Calculated properties

Formula & Space group & Case & Functional & Remark & Result & expt. \\
\hline
tetragonal CdCuOS & No. 129 & +0.75% isotropic strain within the (100) plane & DFT-r2SCAN & - & density of states within about 0.2 eV of the Fermi level 0.242 states/eV per atom; energy relative to the unstrained cell 0.454 meV/atom; mean in-plane stress, positive in tension 0.735 GPa & - \\
Y3AlC & Pm-3m & - & DFT (LDA) & - & energy of formation -0.45 eV per atom & - \\
hexagonal ordered Si$_{0.5}$Ge$_{0.5}$ & No. 187 & P = 3 GPa & Tersoff (force field) & - & volume 20.6 Å³ per atom & - \\
Li3NbO4 & I4/mmm & at 3 GPa & GW (G0W0@PBEsol) & - & theoretical band gap 2.81 eV & - \\
tetragonal ordered MnAl$_{0.25}$In$_{0.75}$ & No. 139 & - & DFT-r2SCAN & - & energy of formation -0.03 eV per atom & - \\
trigonal Zr$_2$PtS$_4$Se$_2$ & No. 156 & - & optB88-vdW & doubtful: it includes the strain energy of another functional's geometry & energy of formation -1.26 eV per atom & - \\
orthorhombic barium copper oxide (BaCu$_3$O$_4$) & No. 65 & ε_[001] = +4.5%, uniaxial & DFT-r2SCAN & - & volume 15.5 Å³ per atom & unstrained BaCu3O4 (Cmmm): volume = 14.97 Å³/atom (diffraction) \\
tetragonal ordered Zr$_{1.5}$Hf$_{0.5}$Cu & No. 123 & - & PET-OMat-S (machine-learned potential) & - & energy of formation -0.10 eV per atom & - \\
rhombohedral ordered Ge$_{0.4}$Sn$_{0.6}$ & No. 160 & - & DFT-r2SCAN & without LO-TO splitting & top optical phonon 228 cm⁻¹ & - \\
cubic sodium hexafluoroniobate (NaNbF$_6$) & No. 225 & - & DFT-HSE06 & - & lowest optical phonon at the zone centre (negative if imaginary) 16.65 cm⁻¹ & - \\
NbWMo & P3m1 & - & DFT-r2SCAN & - & volume 16.4 Å³ per atom & - \\
B5N4P & Imm2 & - & DFT-r2SCAN & - & energy of formation -0.79 eV per atom & - \\
Ca2TeH2 & I4/mmm & - & r2SCAN-L & - & mean electron mass 0.45 electron masses & - \\
tetragonal YScCu$_2$O$_2$S$_2$ & No. 99 & - & r2SCAN+D3(BJ)-ATM & without LO-TO splitting & top optical phonon 572 cm⁻¹ & - \\
tetragonal strontium indium selenide (SrIn$_2$Se$_4$) & No. 97 & lattice parameters set to CaIn$_2$Se$_4$ values & DFT-r2SCAN & without LO-TO splitting & top optical phonon 251 cm⁻¹ & - \\
monoclinic molybdenum trifluoride (MoF$_3$) & No. 12 & - & r2SCAN+rVV10 & - & volume 11.5 Å³ per atom & MoF3 (Pm-3m): volume = 14.81 Å³/atom (diffraction) \\
orthorhombic ordered CsPbI$_{2.5}$Br$_{0.5}$ & No. 38 & - & DFT-PBEsol & - & mean electronic relative permittivity 5.655; long-wavelength refractive index (mean over directions) 2.378 & - \\
tetragonal PtAu$_4$ intermetallic & No. 87 & - & vdW-DF & - & volume 18.4 Å³ per atom & - \\
tetragonal yttrium iron boride (YFeB) & No. 129 & - & DFT-PBEsol & doubtful: it relaxed to a cell whose proportions differ from the given one's by over 8% & volume 15.5 Å³ per atom & - \\
tetragonal magnesium zirconium nitride (MgZrN$_2$) & No. 141 & -2% isotropic strain within the (001) plane & MS-PBEl & - & volume 11.3 Å³ per atom & - \\
orthorhombic MgCd$_2$S$_2$Se & No. 44 & P = 2 GPa & PET-MAD-S 1.6+D3(BJ) (machine-learned potential) & - & lowest optical phonon at the zone centre (negative if imaginary) 43.74 cm⁻¹ & - \\
cubic RhPdCuAl intermetallic & No. 216 & +3% isotropic strain within the (111) plane & WC & - & density of states within about 0.2 eV of the Fermi level 0.280 states/eV per atom; mean Fermi velocity 6.212 10⁵ m/s & - \\
monoclinic lanthanum lutetium niobium oxide (LaLuNb$_2$O$_8$) & No. 8 & +1% isotropic strain within the (001) plane & DFT-r2SCAN & - & volume 13.5 Å³ per atom & - \\
tetragonal ordered Mg$_{0.5}$Hg$_{0.5}$SiAs$_2$ & No. 82 & - & DFT (LDA) & - & theoretical smallest direct gap 0.592 eV & - \\
cubic GaB$_3$N$_4$ & No. 215 & - & DFT-r2SCAN & - & mean electron mass 0.49 electron masses & - \\
epsilon1-Cu3Ge & Pmmn & -0.75% biaxial strain in the (001) plane & MS0 & - & theoretical band gap 0.00 eV & - \\
KCl2F & P4/mmm & - & DFT-PBEsol & - & lowest optical phonon at the zone centre (negative if imaginary) 67.05 cm⁻¹; mean electronic relative permittivity 3.149; long-wavelength refractive index (mean over directions) 1.774; birefringence (extraordinary less ordinary index) 0.826 & - \\
trigonal cadmium aluminum selenide (Cd$_2$Al$_2$Se$_5$) & No. 164 & - & HSE06+D3 & - & volume 24.6 Å³ per atom & - \\
monoclinic titanium zirconium nitride (Ti$_2$Zr$_4$N$_3$) & No. 8 & lattice parameters set to Ti$_2$Nb$_4$N$_3$ values & DFT-HSE06 & - & theoretical band gap 0.00 eV & - \\
C2BiO3 & C2/m & -2.4% biaxial strain in the (100) plane & r2SCAN+D3(BJ) & - & lowest optical phonon at the zone centre (negative if imaginary) 30.59 cm⁻¹ & - \\
tetragonal La$_2$ScCu intermetallic & No. 99 & - & DFT-HSE06 & - & energy of formation -0.05 eV per atom & - \\
MgTiCuZn & F-43m & - & DFT-HSE06 & - & volume 15.3 Å³ per atom & - \\